Computed values

When tetragonal Ba2Pt3CuSn4 in P-4m2 (at 1.5 GPa) is calculated with HSEsol, the electronic density of states near the Fermi level (within about 0.2 eV) is 0.408 states/eV per atom.
We ran r2SCAN meta-GGA on orthorhombic NaHg2GaS4 in Ama2 and found that its average electron effective mass is 0.12 m0.
When famatinite Cu3SbS4 in I-42m (-0.8% uniaxial strain along [110]) is calculated with PET-MAD-S 1.6 (machine-learned potential), the mean atomic volume is 19.3 Å3/atom. When unstrained Cu3SbS4 (I-42m) is measured, the volume is 19.55 Å³/atom (diffraction).
When monoclinic V2GeO6 in C2/m (spins ferromagnetic) is calculated with WC, the near-E_F spin polarization is 93.16 % and the largest on-site spin moment is 0.820 μ_B.
We ran r2SCAN meta-GGA on monoclinic ZnAuAg3 in Cm (Cm order with 56% unlike pairs) and found that its ρ is 11.65 g/cm^3, its nearest-neighbor distance averaged over all atoms is 2.752 Å and its unit cell dimension b is 12.49 Å.
We ran MACE-MPA-0 (machine-learned potential) on orthorhombic RePd4Ag in Pmmm and found that its mean atomic volume is 15.5 Å3/atom.
When tetragonal V2Mn3Al in P4/mmm is calculated with r2SCAN meta-GGA (remark: doubtful), the mean atomic volume is 13.8 Å3/atom.
When hexagonal plutonium monoantimonide (PuSb) in P63/mmc is calculated with PBEsol+SOC, the net spin moment is 2.36 μB/atom. Experimentally, PuSb (Fm-3m) has a saturation moment per atom of 0.335 μB (magnetization along the easy [100] axis).
We ran r2SCAN+rVV10 on tetragonal AgIn2PSe2 in I-4m2 (remark: doubtful: the gap is so narrow that the bands may be inverted) and found that its average electron effective mass is 0.05 m0.
We ran HSE06+D3(BJ) on SrBi2O4 in C2/m (at 2 GPa) and found that its calculated E_g^dir is 3.708 eV.
When antifluorite dimagnesium carbide (+1% uniaxial strain along [111]) is calculated with r2SCAN meta-GGA, the mean atomic volume is 13.3 Å3/atom.
When orthorhombic Ga3Al2P4Sb in Imm2 is calculated with PET-OMAD-S (machine-learned potential), the heat of formation is -0.36 eV atom⁻¹.